Computed values

Crystal; Symmetry; Case; measured; Theory; Volume [Å³/atom]
rhombohedral Sr3Ag2; R-3, rhombohedral; -; volume = 35.54 Å³/atom (diffraction); DFT (r2SCAN); 35.8
ThZrC2; R-3m; no spin; -; DFT (r2SCAN); 16.1